Q: What does r2SCAN+rVV10 give for the rubidium copper telluride RbCuTe [P6$_{3}$/mmc]?
A: The average volume per atom is 30.2 Å³/atom.

Task: estimate the r²SCAN result for Bi2Ti2O7 [Cc].
Answer: average volume per atom 13.0 Å³/atom

Q: What does r²SCAN give for the chromium zirconium vanadium nitride CrZr$_{2}$VN$_{4}$ [Cm]?
A: The average volume per atom is 10.6 Å³/atom.

When Rb2HfF6 (P-3m1) is measured, the volume is 17.43 Å³/atom (diffraction).
Q: What does r²SCAN give for rubidium hexafluorohafnate [C2/m]?
A: The average volume per atom is 19.5 Å³/atom.

Task: estimate the r2SCAN+rVV10 result for the niobium vanadium oxide NbVO$_{5}$ [Pnma].
Answer: average volume per atom 16.4 Å³/atom

Q: What does r²SCAN give for the titanium nitride Ti$_{4}$N$_{5}$ [Fmmm]?
A: The average volume per atom is 10.4 Å³/atom.

Q: What does r²SCAN give for Sc$_{2}$Hf$_{2}$GeSi$_{2}$Se [Cmcm]?
A: The average volume per atom is 18.2 Å³/atom.

Task: estimate the r²SCAN result for the titanium tin oxide Ti$_{7}$SnO$_{16}$ [P2$_{1}$/m].
Answer: average volume per atom 11.7 Å³/atom

In experiments on MoN (P63mc), the volume is 10.01 Å³/atom (diffraction).
Q: What does r²SCAN give for NiAs-type molybdenum mononitride?
A: The average volume per atom is 10.1 Å³/atom.

Task: estimate the r²SCAN result for the Li-Au compound Li$_{3}$Au$_{4}$ [R-3].
Answer: average volume per atom 15.4 Å³/atom

Task: estimate the r²SCAN result for the vanadium tungsten oxide V$_{3}$W$_{2}$O$_{12}$ [Pbcn].
Answer: average volume per atom 15.9 Å³/atom

Q: What does r²SCAN give for the Pt-Cu compound PtCu$_{8}$ [P-1]?
A: The average volume per atom is 11.9 Å³/atom.